{"formula": "inverse spinel Zn2SnO4", "sg": "Imma", "xc": "HSE", "calculated band gap [eV]": 2.86}
{"formula": "Mg3BN3", "sg": "P63cm", "case": "no spin", "xc": "r²SCAN", "calculated band gap [eV]": 1.79}
{"formula": "monoclinic K3FeO3", "sg": "C2/m", "xc": "HSE", "calculated band gap [eV]": 3.67}
{"formula": "SrPdTeO6", "sg": "P312", "xc": "DD-r²SCANH with spin-orbit coupling", "calculated band gap [eV]": 4.30}
{"formula": "K2Ti2O5", "sg": "C2/m", "xc": "HSE", "calculated band gap [eV]": 5.18}
{"formula": "PbCl2-type BaBrCl", "xc": "TASK", "calculated band gap [eV]": 6.40}
{"formula": "tetragonal VCr8", "sg": "I4/mmm", "xc": "r²SCAN", "calculated band gap [eV]": 0.00}
{"formula": "gamma-Bi2WO6", "xc": "DD-RSH-CAM with spin-orbit coupling", "calculated band gap [eV]": 3.89}
{"formula": "tetragonal Cu2AlBSe4", "sg": "I-4", "xc": "HSE", "calculated band gap [eV]": 2.64}
{"formula": "orthorhombic SrB4O7", "sg": "Pmn21", "xc": "HSE", "calculated band gap [eV]": 9.22, "measured": "optical gap 10.33 eV (orthorhombic Pmn21, optical absorption edge)"}
{"formula": "RbHoTe4", "sg": "P4/nbm", "xc": "r²SCAN+U", "remark": "4f levels left out", "calculated band gap [eV]": 0.35}
{"formula": "tetragonal CaAlGeH", "sg": "P4/nmm", "xc": "r²SCAN", "calculated band gap [eV]": 0.08}
{"formula": "rhombohedral GaCrO3", "sg": "R-3", "xc": "HSEsol", "calculated band gap [eV]": 5.04}
{"formula": "trigonal YbMg2Bi2", "sg": "P-3m1", "xc": "HSE", "calculated band gap [eV]": 0.78, "measured": "band gap 0.3 eV (powder, thermal gap from Arrhenius fit of intrinsic resistivity)"}
{"formula": "orthorhombic MgSn2O5", "sg": "Cmcm", "xc": "HSE06+D3", "calculated band gap [eV]": 3.81}
{"formula": "orthorhombic Ba2H2O", "sg": "Ibam", "xc": "HSEsol", "calculated band gap [eV]": 3.21}
{"formula": "tetragonal Hg5Ga2S8", "sg": "I-4m2", "xc": "HSE", "calculated band gap [eV]": 1.50}
{"formula": "HgCd4Te5", "sg": "I-4", "xc": "HSE", "calculated band gap [eV]": 1.24, "measured": "HgCd4Te5 (alloy, F-43m): band gap 1.05 eV (300 K, optical transmission)"}
{"formula": "orthorhombic SbSeI", "sg": "Pnma", "xc": "HSE", "calculated band gap [eV]": 1.92, "measured": "band gap 1.61 eV (SbSI type)"}
{"formula": "CaGeSe2", "sg": "Pm", "xc": "HSE", "calculated band gap [eV]": 1.14}
{"formula": "Cu2MgSiS4", "sg": "I-42m", "xc": "r²SCANh", "calculated band gap [eV]": 2.88, "measured": "Cu2MgSiS4 (Pmn21): band gap 3.2 eV (powder, UV/Vis/NIR diffuse reflectance)"}
{"formula": "β-AgVO3", "sg": "Cm", "xc": "HSE", "calculated band gap [eV]": 2.74}
{"formula": "SrCa3O4", "sg": "Cmmm", "xc": "r²SCAN", "calculated band gap [eV]": 3.98}
{"formula": "triclinic SbSeS5", "sg": "P1", "xc": "DD-r²SCANH with spin-orbit coupling", "calculated band gap [eV]": 2.75}
{"formula": "orthorhombic Rb4PbP2Se8", "sg": "Ibam", "xc": "r²SCAN+rVV10", "calculated band gap [eV]": 2.12, "measured": "Rb4PbP2Se8 (orthorhombic): band gap 2.22 eV"}
{"formula": "orthorhombic Nd3NSe3", "sg": "Pnma", "xc": "HSE", "remark": "4f levels left out", "calculated band gap [eV]": 1.70}
{"formula": "tetragonal CuCdAuSiTe4", "sg": "I-4", "xc": "HSE06+D3", "calculated band gap [eV]": 1.08}
{"formula": "Zn3TeSe2", "sg": "Imm2", "xc": "HSE", "calculated band gap [eV]": 1.99}
{"formula": "orthorhombic ScGaTe3", "sg": "Cmc21", "xc": "HSE06+D3", "calculated band gap [eV]": 0.81}
{"formula": "Sc2GeTe4", "sg": "R-3m", "xc": "HSE", "calculated band gap [eV]": 1.34}
{"formula": "orthorhombic BaLaCuTe3", "sg": "Pnma", "xc": "HSE", "calculated band gap [eV]": 1.41}
{"formula": "hexagonal Ti4GaC2", "sg": "P63/mmc", "xc": "r²SCAN", "calculated band gap [eV]": 0.00}